SbO2 (Pnna): calculated and measured properties

Volume: calculated: r²SCAN+rVV10 13.01 Å³/atom; r²SCAN 13.17 Å³/atom | lab: 12.77 Å³/atom (diffraction)